{"compound": "GaIn2SeS3", "space_group": "P3m1", "system": "external pressure of 1.5 GPa", "method": "PBE+D3", "mean atomic volume [Å3/atom]": 24.2}
{"compound": "W2Se3Te", "space_group": "Imm2", "system": "-3.6% biaxial strain in the (010) plane", "method": "PET-OMat-S+D3(BJ) (machine-learned potential)", "mean atomic volume [Å3/atom]": 20.1}
{"compound": "In3GaN2As2", "space_group": "P-4m2", "method": "DFT-PBEsol", "mean atomic volume [Å3/atom]": 19.9}
{"compound": "Mn", "space_group": "Im-3m", "method": "DFT-PBE", "mean atomic volume [Å3/atom]": 10.8, "observed": "Mn (I-43m): volume = 12.21 Å³/atom (298 K, diffraction)"}
{"compound": "GePb6C7", "space_group": "R3m", "method": "optB88-vdW", "mean atomic volume [Å3/atom]": 18.8}
{"compound": "W6Ir5Pt", "space_group": "Pmm2", "method": "DFT-PBEsol", "mean atomic volume [Å3/atom]": 14.8}
{"compound": "Ga2In2N3As", "space_group": "Pmm2", "system": "biaxial ε_∥ = +0.5%, (100) plane", "method": "GFN1-xTB (tight binding)", "mean atomic volume [Å3/atom]": 16.9}
{"compound": "VLaNaO4", "space_group": "P4/nmm", "method": "PBE+U", "mean atomic volume [Å3/atom]": 13.3}
{"compound": "ordered NiGe0.5Si0.5", "space_group": "P2_1/m", "method": "DFT-PBE", "mean atomic volume [Å3/atom]": 13.1}
{"compound": "NiMnP", "space_group": "P-62m", "system": "biaxial ε_∥ = +2.4%, (10-10) plane", "method": "PET-OMat-S (machine-learned potential)", "mean atomic volume [Å3/atom]": 11.7}
{"compound": "TaPtAs2Br2", "space_group": "Pm", "method": "PBE+D3(BJ)", "mean atomic volume [Å3/atom]": 22.3}
{"compound": "Ag3Co2", "space_group": "R-3m", "method": "EAM (force field)", "mean atomic volume [Å3/atom]": 14.8}